Simulation summary

At the PBE+D3(BJ) level, a 2D sheet of BiSbSeTe$_{2}$ in Pm, #6 (2-layer) shows a ⟨d$_{NN}$⟩ of 2.956 Å, a thickness t measured between outermost atomic centres of 17.50 Å and an average interlayer spacing of 9.998 Å.
According to revTPSS, a (111)-oriented surface of vacancy-ordered double perovskite cesium tin(IV) chloride (18.6 Å slab) has an electron affinity of 3.78 eV.
At the MACE-MPA-0 (machine-learned potential) level, Bi substituting for Se (site 2 of 2) in KSbSe2 in P2/c (1 in 16) shows a substitution energy of 1.67 eV.
At the PET-OMat-S (machine-learned potential) level, InGa$_{2}$Al$_{3}$AsP$_{5}$ in Cm, #8 shows a G$_{H}$ of 41.94 GPa, an isotropic Young's modulus in the Voigt–Reuss–Hill (VRH) scheme of 105.4 GPa, a highest phonon frequency at q = 0 for the cell used in the calculation of 412.7 cm⁻¹ and a mixing energy relative to InGa$_{2}$Al$_{3}$As$_{6}$ and InGa$_{2}$Al$_{3}$P$_{6}$ in the Cm structure of 6.375 meV per atom.
According to GGA-PBEsol, GeSi3C3Sn in R3m has a cell volume per atom of 13.8 A^3/atom.
At the GGA-PBE level, a neutral vacancy on the N sublattice (V$_{N}$) (site 4 of 4) in TaNb$_{4}$CN$_{4}$ in P3m1, #156 (40 atoms/cell) shows an average outward displacement of the defect's nearest neighbors of 0.024 Å and a maximum host-atom displacement of 0.027 Å.
According to GGA-PBE, a (110)-oriented surface of cubic zinc selenide (11.9 Å slab) has a VBM depth below vacuum of 5.56 eV. Measurements on the (110) surface of ZnSe (F-43m) find an ionisation energy of 6.82 eV ((110) face).
At the EAM (force field) level, the neutral vacancy (V$_{Mg}$) (site 2 of 2) in Mg (magnesium) in R$\bar{3}$m, #166 (27-atom simulation cell, with respect to the elemental phases) shows an energy of formation of 0.92 eV.
At the PBE+D3(BJ) level, TaNbBr5Cl3 in P1 (remark: doubtful) shows a static ε$_{r}$ of 7.3.
According to GGA-PBEsol, Mg3ZnSi4N8 in P1 has a harmonic average of the effective mass of holes over crystal directions of 1.211 m_0 and a mixing energy relative to MgSiN$_{2}$ and ZnSiN$_{2}$ in the Pna21 structure of -1.020 meV per atom.
At the GGA-PBE level, a S-on-N substitution (S$_{N}$) (site 1 of 4) in alpha-silicon nitride (substituted fraction x = 1/16) (remark: doubtful) shows a substitution energy of 5.43 eV.
At the revPBE+D3(BJ) level, a 2D sheet of InSbTe$_{3}$ in R3m, #160 (2-layer) (remark: doubtful) shows an electron affinity of 4.97 eV.
According to r2SCAN+D3(BJ), SnGeS$_{2}$Se$_{2}$ in Pm, #6 has an a-axis lattice constant of 6.031 Å, a unit-cell edge length b of 3.623 Å, a c lattice constant of 6.291 Å, a density ρ of 4.993 g/cm³, a ⟨d$_{NN}$⟩ of 2.513 Å and a cell angle beta (conventional cell) of 90.16 degrees.
At the GGA-PBEsol level, FeNiTi2O6 in R3 shows a magnetic moment of 0.60 μB per atom.
According to r2SCAN+rVV10, face-centered cubic actinium has a cell volume per atom of 44.9 A^3/atom.
At the GGA-PBE level, a neutral vacancy on the Cu sublattice (V$_{Cu}$) in ZrCuSiAs in P4/nmm, #129 (32-atom simulation cell, with respect to the elemental phases) (remark: doubtful: it includes the strain energy of another functional's geometry) shows an energy of formation of -0.13 eV.